Simulation summary

When LuAlTa2O8 (space group P2/m) (in the ScAlTa2O8 lattice) is calculated with r²SCAN, the computed band gap is 2.8 eV. When Au2S (space group Pn-3m) (-0.8% [111] uniaxial strain) is calculated with HSE, the lattice constant a is 5.302 Å, the density is 9.492 g/cm³, the mean distance to the nearest neighbour is 2.295 Å, the shortest distance from S to its first shell of neighbours is 2.294 Å, the longest distance from S to its first shell of neighbours is 2.296 Å and the mean transverse strain is 0.347 %. Measurements on unstrained Au2S (Pn-3m) find a = 5.021 Å (diffraction). Measurements on unstrained Au2S (cubic, Pn-3m) find a density of 11 g/cm³ (298 K).